DFT results

orthorhombic NbW intermetallic in Cmmm, (100) slab, 9.6 Å film | PBE | calculated VBM–CBM gap: 0.00 eV
rhombohedral ordered Ga₀.₇₅Al₀.₂₅P₀.₇₅As₀.₂₅ in R3m | PBEsol | calculated VBM–CBM gap: 1.36 eV
BaCaZr2O6 in P4/mmm | HSE06@PBE | calculated VBM–CBM gap: 5.07 eV
antimony (Sb), slab cut parallel to the (0001) plane, about 15 Å thick, with Ge for the outermost Sb | HSE06 | calculated VBM–CBM gap: 0.00 eV
beta-germanium nitride(0001) surface in P6₃/m, 7.8 Å film | HSE06 | calculated VBM–CBM gap: 1.80 eV
trigonal tin dioxide (SnO₂) in P3̄m1 | HSE06@PBE | calculated VBM–CBM gap: 3.29 eV [measured: SnO2 (P42/mnm): band gap = 3.7 eV (n-type)]
layered lithium niobite(112̄0) surface, 4.3 Å film | r2SCAN | calculated VBM–CBM gap: 0.22 eV
rhombohedral WSTe in R3m, 2D sheet, 2 layers | HSE06 | calculated VBM–CBM gap: 0.55 eV
In2AlGaP4 in Cm | WC | calculated VBM–CBM gap: 0.98 eV [measured: Al0.25Ga0.25In0.5P (alloy, F-43m): band gap = 2.25 eV (disordered alloy, at direct-indirect crossover composition)]
monoclinic ordered Hg₀.₇₅Zn₀.₂₅Se₀.₅Te₀.₅(010) surface in Cm, 4.4 Å film | WC | calculated VBM–CBM gap: 1.84 eV
Ga2TeSe in R3m, sheet, 1 layer | PBE+D3(BJ) | calculated VBM–CBM gap: 1.25 eV [measured: GaTe0.5Se0.5 (alloy, monoclinic, C2/m): band gap = 1.8 eV (nanostructure, photoluminescence)]
α-quartz GeO2 in P3221 | r2SCAN+rVV10 | calculated VBM–CBM gap: 3.83 eV [measured: band gap = 6.6 eV (hexagonal, quartz type)]
Co2SbAsS2 in P21 | PBEsol | calculated VBM–CBM gap: 0.47 eV
cubic WAl₁₂ intermetallic in Im3̄ | LDA | calculated VBM–CBM gap: 0.00 eV
CdI2-type tin diselenide, 2D sheet, 3 layers | RPBE+D3 | calculated VBM–CBM gap: 0.68 eV [measured: bulk SnSe2 (trigonal, P-3m1): band gap = 0.97 eV (indirect)]
4H-silicon carbide | PBE0@PBE | calculated VBM–CBM gap: 3.80 eV [measured: band gap = 3.3 eV (4H, indirect)]